DFT results

compound; symmetry; experiment; functional; result
Se2Br2; Aea2; -; r²SCAN+D4; "theoretical density 4.26 g/cc; energy above the convex hull of competing phases -1 meV/atom"
NiCoF6; C2/c; -; r²SCAN+U; total magnetic moment per atom 0.38 μB/atom
Cs2VAs2; Ibam; -; a learned potential, which relaxed it where DFT didn't; "MLIP-relaxed volume 34.85 Å^3/atom; ΔEf (MLIP-only relaxation) -0.550 eV/atom; E_hull (ML potential only, no DFT relaxation) -17 meV/atom"
PbNi2F6; R32; -; r²SCAN; ΔEf -2.31 eV/atom
Li4NpO5; I4/m; -; r²SCAN; "theoretical density 5.86 g/cc; energy above the convex hull of competing phases -32 meV/atom; cohesive energy (E_coh) 5.11 eV/atom"
Ta3I7; C2/m; Ta3I7 (Cmce): volume 33.87 Å³/atom (diffraction); r²SCAN+rVV10; volume per atom 33.7 Å^3/atom
Sillén-type BaBiO2Br; Cmcm; -; r²SCAN+rVV10; "theoretical density 6.71 g/cc; energy above the convex hull of competing phases -76 meV/atom; cohesive energy (E_coh) 4.58 eV/atom"
Na2AgSbS4; P-42m; -; r²SCAN; volume per atom 26.8 Å^3/atom
KFe(CN2)2; I-42d; -; r²SCAN; "maximum atomic magnetic moment μ_max 3.52 μB; magnetic polarization J 0.00 T; energetic preference for ferromagnetism over the lowest-lying alternative ordering -196 meV per magnetic atom"
AgFeCrF7; Cmc21; -; r²SCAN+rVV10; "theoretical density 4.33 g/cc; energy above the convex hull of competing phases 19 meV/atom; cohesive energy (E_coh) 4.34 eV/atom"
ordered BeBr0.5Cl1.5; C2; -; HSE06; theoretical band gap Eg 7.35 eV
VFeCoBe; P4_2/mmc; -; r²SCAN; volume per atom 10.1 Å^3/atom